r2SCAN+D4 gives zinc-blende AlP (+2.4% [001] uniaxial strain) a volume of 20.5 Å³/atom. r2SCAN gives L21 TiNi2Ga a volume of 12.4 Å³/atom. Measurements on it find a volume of 12.71 Å³/atom (diffraction). PET-OMat-S (machine-learned potential) gives the hafnium titanium nitride Hf3TiN4 (No. 221) a volume of 11.2 Å³/atom. PBEsol gives Ge1 Mg1 N2 (No. 156) (-3% biaxial strain parallel to (0001)) a volume of 11.4 Å³/atom. r2SCAN gives the osmium oxide OsO2 (No. 136) (-4.5% biaxial strain parallel to (110)) a volume of 9.9 Å³/atom. As measured, unstrained OsO2 (P42/mnm) has a volume of 10.75 Å³/atom (diffraction). r2SCAN predicts that B2 MgSc (No. 221) has a volume of 23.3 Å³/atom. PBEsol gives LT-TiPtGe (P = 3 GPa) a volume of 17.0 Å³/atom. LAK predicts that SnAl2C2 (P-3m1) has a volume of 14.1 Å³/atom. PET-OMat-S (machine-learned potential) predicts that intermetallic TiNbMoAl5 (No. 123) has a volume of 16.1 Å³/atom. PET-MAD-S 1.6 (machine-learned potential) gives fluorite-type LaH2 (-1% biaxial strain parallel to (001)) a volume of 15.0 Å³/atom. In the lab, unstrained LaH2 (Fm-3m) shows a volume of 15.09 Å³/atom (diffraction). r2SCAN predicts that zinc-blende AlAs (F-43m) (-0.75% biaxial strain in the (001) plane) has a volume of 22.7 Å³/atom. Experiment gives unstrained AlAs (F-43m) a volume of 22.67 Å³/atom (diffraction). PBEsol gives the tantalum carbide TaC2 (No. 191) a volume of 8.9 Å³/atom. LDA predicts that cubic SrF2 has a volume of 15.3 Å³/atom. As measured, it has a volume of 15.54 Å³/atom (diffraction). PBEsol gives chalcopyrite AgInS2 (No. 122) a volume of 23.8 Å³/atom. Measurements on it find a volume of 24.16 Å³/atom (diffraction). PBE predicts that rock-salt ZrN (P = 8 GPa) has a volume of 11.9 Å³/atom. In experiments on ZrN (Fm-3m) at ambient pressure, the volume is 11.99 Å³/atom (diffraction). PBEsol gives cristobalite-type BAsO4 a volume of 11.6 Å³/atom. In experiments on it, the volume is 11.26 Å³/atom (diffraction). PET-MAD-S 1.6 (machine-learned potential) predicts that the beryllium mercury sulfide BeHgS2 (No. 115) has a volume of 19.5 Å³/atom. PBE+D3(BJ) gives wurtzite CdSe (P63mc) (-2% biaxial strain in the (0001) plane) a volume of 28.3 Å³/atom. Measurements on unstrained CdSe (P63mc) find a volume of 28.05 Å³/atom (diffraction). PBE gives cubic LuH2 (P = 4 GPa) a volume of 10.1 Å³/atom. Experiment gives LuH2 (Fm-3m) at ambient pressure a volume of 10.62 Å³/atom (diffraction). LDA gives Ga2AlP2As (I-4m2) a volume of 20.8 Å³/atom. r2SCAN+D4 predicts that rock-salt NaF has a volume of 11.9 Å³/atom. When it is measured, the volume is 12.49 Å³/atom (341 K, diffraction). PET-OMAD-S (machine-learned potential) predicts that rhombohedral Sb (-2% biaxial strain parallel to (10-10)) has a volume of 29.0 Å³/atom. When unstrained Sb (R-3m) is measured, the volume is 30.20 Å³/atom (diffraction). LDA predicts that B2 NiAl has a volume of 11.4 Å³/atom. Experimentally, it has a volume of 11.96 Å³/atom (diffraction). PBEsol predicts that the sodium silver bromide Na3AgBr4 (No. 221) has a volume of 24.8 Å³/atom. PBEsol predicts that body-centered cubic Mo (+1% [111] uniaxial strain) has a volume of 15.4 Å³/atom. Experiment gives unstrained Mo (Im-3m) a volume of 15.58 Å³/atom (diffraction). PET-OMAD-S (machine-learned potential) predicts that intermetallic MoAl2 (No. 123) has a volume of 18.7 Å³/atom. PBEsol+D3 gives rock-salt SrO (No. 225) (-1% biaxial strain parallel to (111)) a volume of 16.4 Å³/atom. As measured, unstrained SrO (Fm-3m) has a volume of 17.18 Å³/atom (diffraction). PET-MAD-S 1.6 (machine-learned potential) predicts that the magnesium zinc oxide MgZn2O3 (No. 119) has a volume of 11.8 Å³/atom. PBEsol predicts that the cesium hafnium iodide Cs2HfI6 (No. 225) has a volume of 42.5 Å³/atom. As measured, it has a volume of 43.46 Å³/atom (diffraction). PET-OMAD-S (machine-learned potential) gives intermetallic CaMg2Bi2 (No. 164) a volume of 29.4 Å³/atom. In the lab, it shows a volume of 29.57 Å³/atom (173 K, diffraction). EAM (force field) gives intermetallic Cu3Al (No. 223) a volume of 13.4 Å³/atom. r2SCAN gives rock-salt LiCl (Fm-3m) (remark: doubtful) a volume of 16.5 Å³/atom. Experimentally, it has a volume of 17.00 Å³/atom (diffraction).